Simulation summary

When Al<sub>2</sub>Au<sub>4</sub>ScTi [P4/mmm] is calculated with PBEsol, the volume is 16.7 Å³ per atom.

We ran r2SCAN on BaSi2 [P4332] (+1% uniaxial strain along [001]) and found that its volume is 25.6 Å³ per atom. In experiments on unstrained BaSi2 (P-3m1), the volume is 25.20 Å³/atom (diffraction).

When O<sub>9</sub>Pb<sub>3</sub>TiZr<sub>2</sub> [P3m1] is calculated with r2SCAN, the volume is 13.9 Å³ per atom.

We ran PBEsol on HfS [P6<sub>3</sub>/mmc] and found that its volume is 16.5 Å³ per atom.

When CdZn3O4 [P3m1] is calculated with r2SCAN+D3(BJ), the volume is 12.7 Å³ per atom.

We ran PBEsol on In2Ga3As4Sb [R3m] (+1% biaxial strain in the (0001) plane) and found that its volume is 26.4 Å³ per atom.

When As<sub>6</sub>Ba<sub>3</sub>N<sub>8</sub>O<sub>6</sub> [P-3] is calculated with PBEsol, the volume is 14.7 Å³ per atom.

We ran PET-OMat-S (machine-learned potential) on Ba<sub>2</sub>NiO<sub>6</sub>Se [Fm-3m] (remark: not the ground state) and found that its volume is 13.1 Å³ per atom.

We ran PBEsol on Cd5OSe4 [I-4m2] and found that its volume is 25.0 Å³ per atom.

When V3Ru [Cmcm] is calculated with r2SCAN, the volume is 13.2 Å³ per atom.

We ran SevenNet-l3i5 (machine-learned potential) on Ir<sub>3</sub>Nb [Pm-3m] (under biaxial strain of +2.25% in the (001) plane) and found that its volume is 15.5 Å³ per atom. As measured, unstrained Ir3Nb (Pm-3m) has a volume of 14.72 Å³/atom (diffraction).

We ran BEEF-vdW on NbSSe<sub>3</sub>W [P3m1] and found that its volume is 22.3 Å³ per atom.

When V4W [R-3m] (at 12 GPa) is calculated with HSE06, the volume is 12.9 Å³ per atom.

We ran r2SCAN+D3(BJ) on Ba<sub>2</sub>H<sub>2</sub>Se [I4/mmm] (under biaxial strain of +1% in the (100) plane) and found that its volume is 24.3 Å³ per atom.

When PbSe<sub>2</sub> [Pa-3] (under biaxial strain of +1.2% in the (111) plane) is calculated with LDA, the volume is 29.1 Å³ per atom.

When CuC<sub>2</sub>NH<sub>2</sub>Br [P-1] (under biaxial strain of -1.2% in the (010) plane) is calculated with HSE06+D3(BJ), the volume is 13.3 Å³ per atom. Measurements on unstrained CuC2NH2Br (P-1) find a volume of 13.89 Å³/atom (120 K, diffraction).